DFT results

C18H10Cl2O2S2 (P-1) (at 3 GPa) was studied in r2SCAN+D3(BJ) (remark: doubtful), where its m<sub>h</sub>* (harmonic average over directions) equals 3.021 m_0.

NiAgAl<sub>2</sub> (Fm-3m) was studied in DFT-HSE06, where its frequency of the lowest Γ-point optical mode (negative values denote imaginary frequencies) equals 112.0 cm-1.

Within DFT-HSE06, LuBiK<sub>2</sub>F<sub>8</sub> (P4/mmm) is found to have a calculated direct gap E<sub>g</sub>,dir of 6.876 eV.

Within HSE06+D3, C<sub>18</sub>H<sub>12</sub>N<sub>4</sub> (P-1) (at 0.5 GPa) is found to have a calculated direct gap E<sub>g</sub>,dir of 2.278 eV.

C<sub>19</sub>H<sub>14</sub>F<sub>6</sub>N<sub>2</sub> (P-1) was studied in rVV10 (remark: doubtful: the cell isn't fully relaxed), where its V/N equals 10.0 Å³/atom. Experiment gives it a volume of 10.38 Å³/atom (90 K, diffraction).

Cr2TiNbN4 (P2/m) (spins up-up-down) was studied in DFT (LDA), where its net spin moment equals 0.15 μB/atom.

Within ωB97X, Ba<sub>2</sub>AlSnAs (P2<sub>1</sub>/m) is found to have a calculated E<sub>g</sub> of 4.41 eV.

Cs<sub>2</sub>SnF<sub>6</sub> (Fm-3m) was studied in vdW-DF-cx, where its calculated E<sub>g</sub> equals 5.83 eV.